Computed values

PBE run on lead sulfide PbS, nanosheet finished: calculated band gap = 1.33 eV
PBE run on pyrite-type PdSb₂, (001) facet, thickness t = 9.7 Å finished: calculated band gap = 0.00 eV; vs measured: bulk PdSb2 (Pa-3): band gap 0 eV (a metal, no gap)
WC run on hexagonal Na₃Sb finished: calculated band gap = 0.45 eV; vs measured: band gap 1.1 eV (α)
LDA run on thallium tungsten chloride Tl₂WCl₆ in Fm3̄m, (111) facet, thickness t = 11.6 Å finished: calculated band gap = 0.00 eV
HSE06 run on MoSeTe in P6₃mc finished: calculated band gap = 0.97 eV
HSE06@PBE run on alpha-F₂Pb, (001) facet, thickness t = 15.3 Å finished: calculated band gap = 5.62 eV; vs measured: bulk F2Pb (phase not stated): band gap 5.8 eV (300 K)
PBE run on 1T-HfSe2 in P-3m1, sheet, 4 layers finished: calculated band gap = 0.33 eV; vs measured: bulk HfSe2 (CdI2 type, P-3m1): band gap 1.13 eV (indirect, optical absorption)
optB86b-vdW run on InS in P63/mmc, sheet, 4 layers finished: calculated band gap = 1.05 eV; vs measured: bulk InS (orthorhombic, Pnnm): band gap 1.9 eV
HSE06 run on rhombohedral graphite (C), nanosheet, number of layers: 4 finished: calculated band gap = 0.00 eV; vs measured: C (graphene): band gap 0.5 eV (monolayer, film, epitaxial layer periodically bonded to SiC substrate, grown at 1360 C; not free-standing graphene, angle-resolved photoemission)
PBE+D4 run on calcium gallium antimonide Ca₂GaSb in Amm2, (010) facet, thickness t = 4.6 Å finished: calculated band gap = 0.00 eV
HSE06@PBE run on magnesium zinc oxide MgZnO₂ in P6̄m2, (112̄0) facet, thickness t = 3.5 Å finished: calculated band gap = 3.13 eV; vs measured: MgZnO2 (alloy, P63mc): band gap 4.5 eV (film)
HSE06@PBE run on SnMgO2 in Aem2, sheet, 3 layers finished: calculated band gap = 1.92 eV
PBEsol run on Co in Fm-3m, (001) surface, 13.8 Å film finished: calculated band gap = 0.00 eV; vs measured: bulk Co (A1, Fm-3m): band gap 0 eV (metallic, no gap)
PBE+U run on silver bismuth molybdenum oxide AgBiMo₂O₈ in I4̄ finished: calculated band gap = 2.10 eV
LDA (VWN) run on bismuth telluride Bi₂Te₃ in R3̄m finished: calculated band gap = 0.18 eV; vs measured: band gap 0.13 eV (rhombohedral tetradymite, earlier experiments)
r2SCAN+SOC run on tetragonal WSi2 in I4/mmm finished: calculated band gap = 0.00 eV; vs measured: WSi2 (hexagonal, P6222): band gap 0.4 eV (film, from temperature dependence of resistivity, resistivity versus temperature)
LDA run on B₂N₃Sc in C2/m, (110) facet, thickness t = 7.6 Å finished: calculated band gap = 2.06 eV
LDA run on Ga₂RbSe₂Te₂Tl in F222 finished: calculated band gap = 1.16 eV
HSE06+D3(BJ) run on AsGaIn₂Sb₂ in Cm, (010) facet, thickness t = 9.0 Å finished: calculated band gap = 1.39 eV
PBEsol run on titanium platinum germanide TiPtGe₂ in Pmn2₁ finished: calculated band gap = 0.00 eV
rev-vdW-DF2 run on tin molybdenum oxide SnMoO₅ in P2₁/m, nanosheet, layer count 1 finished: calculated band gap = 2.47 eV
r2SCAN run on face-centered cubic Zr, (001) facet, thickness t = 8.9 Å finished: calculated band gap = 0.00 eV; vs measured: bulk Zr (phase not stated): band gap 0 eV (a metal, no gap)
PBEsol run on lithium silver phosphide Li₂AgP in P6₃/mmc, (0001) facet, thickness t = 7.7 Å finished: calculated band gap = 0.00 eV
HSE06 run on monoclinic HfO2 in P21/c, (010) surface, 7.8 Å film finished: calculated band gap = 3.00 eV; vs measured: bulk HfO2 (monoclinic, P21/c): band gap 5.8 eV
r2SCAN run on O₃RbSb in Pm3̄m finished: calculated band gap = 0.00 eV
HSE06@PBE run on 3C-CSi, (110) facet, film thickness: 6.2 Å, termination: H finished: calculated band gap = 3.44 eV; vs measured: bulk CSi (3C, F-43m): band gap 2.36 eV (300 K)
HSE06@PBE run on zincblende SZn in F4̄3m, (110) facet, thickness t = 3.9 Å finished: calculated band gap = 3.94 eV; vs measured: bulk SZn (cubic, F-43m): band gap 3.68 eV (298 K)
revTPSS run on Zr4SiN3 in P2/m finished: calculated band gap = 0.00 eV
r2SCAN+rVV10 run on Bi3SbTe6 in Cm finished: calculated band gap = 0.33 eV
HSE06 run on KLa₂O₁₂RbSn₄ in I4/mmm finished: calculated band gap = 2.53 eV
PBE run on C₂Hf₃N in Immm, (001) facet, thickness t = 4.9 Å finished: calculated band gap = 0.00 eV
PBE+D3(BJ) run on Hg₃S₂Te in P3m1 finished: calculated band gap = 0.00 eV